DFT results

r2SCAN+U gives wurtzite CoO (P6$_{3}$mc) a volume per atom of 12 Å³ per atom. As measured, CoO (Fm-3m) has a volume of 9.71 Å³/atom (diffraction).
r2SCAN+U predicts that monoclinic MnLiF$_{4}$ (C2/m) has a density of 3.54 g/cm3 and an E$_{hull}$ (compound itself excluded from the hull) of 6 meV atom⁻¹.
r²SCAN gives cubic Sn$_{2}$Ga$_{2}$Ti (Pn$\bar{3}$m) an E$_{f}$ of -0.2 eV atom⁻¹.
r²SCAN gives hexagonal Mg$_{3}$YN$_{3}$ (P6$_{3}$/mmc) a density of 3.62 g/cm3, an E$_{hull}$ (compound itself excluded from the hull) of 298 meV atom⁻¹ and an E$_{coh}$ per atom of 4.29 eV atom⁻¹.